Simulation summary

Task: estimate the RPBE result for olivine-type Al2BeO4.
Answer: a 9.577 angstrom, b 5.571 angstrom and c-axis length 4.496 angstrom
In experiments on it, a = 9.404, b = 5.476, c = 4.427 Å (diffraction, on the paper's own axes).

Task: estimate the PBE+D3 result for B2 AlFe.
Answer: a 2.844 angstrom
In the lab, it shows a = 2.895 Å (cubic, cP2).

Q: What does r2SCAN+D3 give for AlTi4N3 (P63/mmc)?
A: The a is 2.966 angstrom and the c-axis length is 23.285 angstrom.
Measurements on it find a = 2.99, c = 23.37 Å.

Task: estimate the HSEsol result for pyrite-type As2Pt.
Answer: a 5.937 angstrom
Experimentally, it has a = 5.93 Å (pyrite).

Q: What does r2SCAN0 give for L12 Au3Pd (No. 221)?
A: The a is 4.060 angstrom.

Q: What does DFT-r2SCAN give for NiO (Fm-3m)?
A: The a is 4.164 angstrom.
Experimentally, NiO (Fm-3m) has a = 4.195 Å (rock salt (B1), cubic form, rhombohedrally distorted below 150 C).

Task: estimate the AM05 result for potassium red bronze (KMo3O9).
Answer: a 15.499 angstrom, b 7.661 angstrom, c-axis length 6.403 angstrom and β 92.06 °

Q: What does OFR2 give for D03 Fe3Ga (Fm-3m)?
A: The a is 5.697 angstrom.
Experimentally, it has a = 5.812 Å.

Q: What does DFT (LDA) give for cubic diamond (C)?
A: The a is 3.532 angstrom.
Experiment gives C (Fd-3m) a = 3.567 Å (diamond, natural diamond).

Q: What does DFT-PBEsol give for defect chalcopyrite Ga2HgSe4 (No. 82)?
A: The a is 5.728 angstrom and the c-axis length is 10.808 angstrom.
In the lab, it shows a = 5.715, c = 10.78 Å (defect chalcopyrite, 298 K).

Task: estimate the DFT-r2SCAN result for HfO3Sr (No. 62).
Answer: a 5.782 angstrom, b 8.145 angstrom and c-axis length 5.759 angstrom
When it is measured, a = 4.069 Å (perovskite, pseudocubic one-formula cell, on the paper's own axes).

Task: estimate the HSE06+D3 result for FeSi2 (No. 64).
Answer: a 9.643 angstrom, b 7.576 angstrom and c-axis length 7.638 angstrom
In the lab, it shows a = 9.863, b = 7.791, c = 7.833 Å (diffraction, on the paper's own axes).